Experiment gives GaSe (P-6m2) an ionisation energy of 5.4 eV (ultraviolet photoemission in ultrahigh vacuum). At the vdW-DF-cx level, a 2D slab of gamma-gallium selenide (2L) shows an ionization potential of 5.4 eV.
According to PBE, the (010) surface of ordered Ga₀.₇₅Al₀.₂₅As (space group Cm) (d_slab = 4.1 Å) has a surface energy per unit area of 0.4 J/m^2.